{"compound": "β-Po", "method": "DFT (PBEsol)", "volume per atom [Å^3/atom]": 35.7, "measured": "volume = 36.61 Å³/atom (diffraction)"}
{"compound": "Rb2RuCl5Br", "space_group": "I4mm", "system": "(100) surface, 7.0 Å film", "method": "WC", "D(E) averaged from about 0.2 eV below to about 0.2 eV above E_F [states/eV per atom]": 0.751, "degree of spin polarisation around E_F [%]": -100, "highest spin moment of any atom [Bohr magnetons]": 1.411}
{"compound": "Ag3GaTe4", "space_group": "No. 121", "system": "B_i^{×}, supercell size: 32 atoms, reference: pure elements", "method": "DFT (PBEsol)", "defect formation enthalpy ΔH_f [eV]": 1.49}
{"compound": "Sr2La6Li3Mg", "space_group": "No. 107", "method": "DFT (r2SCAN)", "volume per atom [Å^3/atom]": 35.7}
{"compound": "Cs2Al2P2S", "space_group": "No. 12", "system": "P_S^{×}, simulation box of 35 atoms", "method": "TASK", "total spin magnetic moment of the cell [Bohr magnetons]": 1, "highest spin moment of any atom [Bohr magnetons]": 0.378}
{"compound": "Mg5Sc3", "space_group": "No. 139", "method": "hybrid DFT (HSE06)", "calculated E_g [eV]": 0.00}
{"compound": "SnO2", "space_group": "No. 194", "method": "hybrid DFT (HSE06)", "theoretical density [g/cc]": 2.933, "mean nearest-neighbor separation [Å]": 1.906, "a [Å]": 6.227, "cell length c [Å]": 10.16, "mean Sn–neighbor distance (4 nearest neighbors) [Å]": 1.906, "measured": "SnO2 (P42/mnm): density = 6.95 g/cm³ (298 K)"}
{"compound": "V2MoAu", "system": "(100) film, with a thickness of about 9 Å, orientation given in the ordered crystal's own axes", "method": "DFT (PBEsol)", "remark": "doubtful: the cells may be in different spin or electronic states, so their differences needn't come from the stated change", "work function φ [eV]": 4.12}
{"compound": "GaAl2C", "space_group": "P63/mmc", "method": "WC", "D(E) averaged from about 0.4 eV below to about 0.4 eV above E_F [states/eV per atom]": 0.263}
{"compound": "Nb4SnC2P", "space_group": "No. 187", "system": "(11-20) face, film thickness 6.5 Å", "method": "hybrid DFT (HSE06)", "remark": "doubtful: it includes the strain energy of another functional's geometry", "surface energy per unit area [J m-2]": 2.42}
{"compound": "FeB-type TiSi", "space_group": "Pnma", "method": "hybrid DFT (HSE06)", "calculated E_g [eV]": 0.00, "measured": "band gap = 0 eV (metallic, no gap)"}
{"compound": "MoN", "space_group": "No. 159", "system": "Na_Mo (site 1 of 2), substitution level 1/16", "method": "hybrid DFT (HSE06)", "D(E) averaged from about 0.4 eV below to about 0.4 eV above E_F [states/eV per atom]": 0.268}
{"compound": "BaCaF2", "space_group": "No. 166", "method": "DFT (PBEsol)", "lowest ω_opt(Γ) (< 0 if imaginary) [cm-1]": 106.1}
{"compound": "Cs2SnCl2At2", "space_group": "I4/mmm", "system": "Ga substituting for Sn, 1 in 5", "method": "hybrid DFT (HSE06)", "remark": "doubtful", "total spin magnetic moment of the cell [Bohr magnetons]": 1, "highest spin moment of any atom [Bohr magnetons]": 0.289}
{"compound": "CoCu2", "space_group": "P2/m", "system": "(001) surface, 6.2 Å film", "method": "PBEsol+DMFT", "max. long-lived d moment (PM state) [Bohr magnetons]": 1.525, "max. d-shell μ_inst [Bohr magnetons]": 1.800, "quasi-particle mass in units of the bare band mass": 5.352}
{"compound": "HfSn2GeO8", "space_group": "No. 65", "method": "hybrid DFT (HSE06)", "calculated E_g [eV]": 3.71}
{"compound": "CoIn8", "space_group": "No. 189", "system": "(10-10) face, film thickness 6.7 Å", "method": "HISS", "remark": "doubtful: it includes the strain energy of another functional's geometry", "surface energy per unit area [J m-2]": 0.55}
{"compound": "LaAgGa2Al", "space_group": "No. 119", "system": "Ag_i^{×}, simulation box of 25 atoms", "method": "DFT (r2SCAN)", "D(E) averaged from about 0.4 eV below to about 0.4 eV above E_F [states/eV per atom]": 0.245}
{"compound": "LaIr2Al3", "space_group": "No. 63", "method": "PET-OMat-S (machine-learned potential)", "volume per atom [Å^3/atom]": 18.6}
{"compound": "KMnF3", "system": "(100) film, about 9 Å thick, with H for the outermost F", "method": "DFT (r2SCAN)", "electron affinity (EA) [eV]": 1.77}
{"compound": "Ti3Nb2Al2", "space_group": "R-3m", "method": "DFT (r2SCAN)", "E_form [eV atom⁻¹]": -0.26}
{"compound": "AgHg2AlSe4", "space_group": "I-42m", "system": "(100) surface, 9.0 Å film", "method": "hybrid DFT (HSE06)", "calculated minimum direct band gap [eV]": 2.126}
{"compound": "Yb4As3", "space_group": "I-43d", "system": "Lu substituting for Yb, 1 in 16", "method": "MS2", "remark": "doubtful: it includes the strain energy of another functional's geometry", "energy of substitution [eV]": -1.02}
{"compound": "Zn4SeSTe2", "space_group": "No. 82", "method": "DFT (r2SCAN)", "E_form [eV atom⁻¹]": -0.72}